{"formula": "CdZn₃S₃Se", "sg": "P3m1", "case": "neutral Cd-on-Zn antisite defect (next to 1 S and 3 Se), 32 atoms per supercell", "xc": "PBEsol", "calculated width of the largest electronic gap close to E_F [eV]": 1.185, "calculated highest occupied to lowest unoccupied eigenvalue gap [eV]": 1.185}
{"formula": "YAu₈Al₄", "sg": "P1̄", "xc": "HSE06", "DOS near E_F (about ±0.4 eV) [states/eV per atom]": 0.287}
{"formula": "Ag₃Cu₇", "sg": "R3̄m", "case": "Mn substituting for Cu (site 1 of 4), x_Mn = 4.76%", "xc": "BEEF-vdW", "DOS near E_F (about ±0.4 eV) [states/eV per atom]": 0.311, "spin polarization P close to the Fermi level [%]": -6.92, "total spin moment m_s of the cell [μ_B]": 3.964, "maximum local spin moment [μ_B]": 3.719}
{"formula": "HfTi3Cr2Ir2", "sg": "I4mm", "xc": "HSE12s", "V/N [Å³ per atom]": 14.7}
{"formula": "Sr₂MgZn", "sg": "Fm3̄m", "xc": "r2SCAN", "a-axis length [Å]": 8.083}
{"formula": "PoSbBr", "sg": "P3m1", "case": "two-dimensional crystal, 2-layer-thick film", "xc": "TASK", "remark": "doubtful", "CBM depth below vacuum [eV]": 6.22}
{"formula": "Pb₄S₃Se(100) surface", "sg": "Pmmn", "case": "6.3 Å slab", "xc": "WC", "remark": "doubtful: it includes the strain energy of another functional's geometry", "γ_surf [J/m²]": 0.71}
{"formula": "CuNb₂Se₆", "case": "two-dimensional crystal", "xc": "r2SCAN+rVV10", "DOS near E_F (about ±0.4 eV) [states/eV per atom]": 0.346}
{"formula": "InPS2Se2", "sg": "P1", "case": "Cl substituting for S (site 1 of 2), 1 in 12", "xc": "r2SCAN", "total spin moment m_s of the cell [μ_B]": 1, "maximum local spin moment [μ_B]": 0.240}
{"formula": "Ag3PSe4", "sg": "Pmn21", "case": "Cr substituting for P, 1 in 4", "xc": "r2SCAN+rVV10", "total spin moment m_s of the cell [μ_B]": 1.001, "maximum local spin moment [μ_B]": 2.024}
{"formula": "Ir₅CoAl₄", "sg": "P4/mmm", "xc": "HSE06", "DOS near E_F (about ±0.2 eV) [states/eV per atom]": 0.104, "spin polarization P close to the Fermi level [%]": 24.51, "maximum local spin moment [μ_B]": 2.354}
{"formula": "Au₃GaAl₂", "sg": "P2₁/m", "case": "neutral Al self-interstitial, 24 atoms per supercell", "xc": "HSEsol", "DOS near E_F (about ±0.4 eV) [states/eV per atom]": 0.188}
{"formula": "L12 TiPt₃", "sg": "Pm3̄m", "case": "Sc substituting for Pt, x_Sc = 16.7%", "xc": "LDA", "DOS near E_F (about ±0.4 eV) [states/eV per atom]": 0.794}
{"formula": "Mg₆LaCu₂", "sg": "P4/mmm", "case": "Mn substituting for Cu, x_Mn = 25%", "xc": "LDA", "remark": "doubtful: the k-mesh, or the interpolation on it, may be too coarse", "DOS near E_F (about ±0.4 eV) [states/eV per atom]": 0.612, "spin polarization P close to the Fermi level [%]": -12.95}
{"formula": "Ag₃In₂GaSe₆", "sg": "C2", "xc": "HSE06", "calculated width of the largest electronic gap close to E_F [eV]": 1.109, "calculated highest occupied to lowest unoccupied eigenvalue gap [eV]": 1.109}
{"formula": "D022 titanium trialuminide", "case": "Pt substituting for Al (site 2 of 2), site fraction 1/27", "xc": "vdW-DF3-opt1", "DOS near E_F (about ±0.4 eV) [states/eV per atom]": 0.541}
{"formula": "ZrAuIn(112̄0) surface", "sg": "P6₃mc", "case": "6.9 Å slab", "xc": "TM", "DOS near E_F (about ±0.2 eV) [states/eV per atom]": 0.973}
{"formula": "RuCo₄Si₅(110) surface", "sg": "P4/mmm", "case": "8.0 Å slab", "xc": "PBEsol", "electron work function [eV]": 4.80}
{"formula": "Nb₃CN₂", "sg": "Immm", "case": "neutral C-on-N antisite defect, 30 atoms per supercell, pure elements as reference", "xc": "r2SCAN", "E_form [eV]": 0.87}
{"formula": "Rb₃Mn₂Br₇", "sg": "I4/mmm", "case": "neutral Mn vacancy, 24 atoms per supercell", "xc": "r2SCAN", "remark": "not the ground state", "mean radial displacement of the defect's first coordination shell (positive outward) [Å]": 0.209, "maximum atomic displacement in the host lattice [Å]": 0.236}
{"formula": "Fr₅Br₂I₃", "sg": "C2/m", "xc": "r2SCAN", "remark": "doubtful", "directionally averaged hole effective mass (harmonic mean) [mₑ]": 1.911}
{"formula": "CoPdNi₅(112̄0) surface", "sg": "R3m", "case": "6.3 Å slab", "xc": "EAM (force field)", "γ_surf [J/m²]": 1.91}
{"formula": "MgCu₃S₂Te₂", "sg": "C2", "xc": "PBEsol", "mass density [g/cc]": 5.224, "⟨d_NN⟩ [Å]": 2.326, "a-axis length [Å]": 10.82, "lattice parameter b [Å]": 6.261, "unit-cell edge length c [Å]": 5.309, "lattice parameter β (conventional cell) [degrees]": 109.2}
{"formula": "SrPdF₆", "sg": "R3̄", "case": "neutral Pd vacancy, 32 atoms per supercell", "xc": "HSE06", "calculated highest occupied to lowest unoccupied eigenvalue gap [eV]": 3.294, "total spin moment m_s of the cell [μ_B]": 4, "maximum local spin moment [μ_B]": 0.660}
{"formula": "Y₂Co₂Ga(100) surface", "sg": "Cmmm", "case": "7.4 Å slab", "xc": "HSE06", "calculated E_g [eV]": 0.00}
{"formula": "RbKAuSb", "sg": "Ama2", "xc": "HSE06", "calculated width of the largest electronic gap close to E_F [eV]": 1.590, "calculated highest occupied to lowest unoccupied eigenvalue gap [eV]": 1.590}
{"formula": "MgPd₇Sb₂As₂", "sg": "C2/m", "xc": "PET-MAD-S 1.6 (machine-learned potential)", "bulk modulus K [GPa]": 102}
{"formula": "PdCuSn(001) surface", "sg": "I4/mmm", "case": "13.5 Å slab", "xc": "r2SCAN", "γ_surf [J/m²]": 0.82}
{"formula": "Ba2GeBi5", "sg": "I4mm", "case": "neutral Bi vacancy (5-fold site), 32-atom cell, from the pure elements", "xc": "optB88-vdW", "remark": "doubtful: it includes the strain energy of another functional's geometry", "E_form [eV]": 0.72}
{"formula": "HfPdCu", "case": "(110)-cut slab, thickness ≈ 7 Å, Co substituted for the outermost Cu", "xc": "PBEsol", "DOS near E_F (about ±0.2 eV) [states/eV per atom]": 0.947, "spin polarization P close to the Fermi level [%]": -51.48, "maximum local spin moment [μ_B]": 1.140}
{"formula": "Rh₂MoO₆", "sg": "P4₂/mnm", "xc": "PET-OMat-S (machine-learned potential)", "V/N [Å³ per atom]": 11.0, "experiment": "volume 10.68 Å³/atom (diffraction)"}
{"formula": "SrBi₂TiO₆", "sg": "R3", "xc": "r2SCAN+D3(BJ)", "average high-frequency dielectric constant": 5.660, "directionally averaged long-wavelength refractive index": 2.379}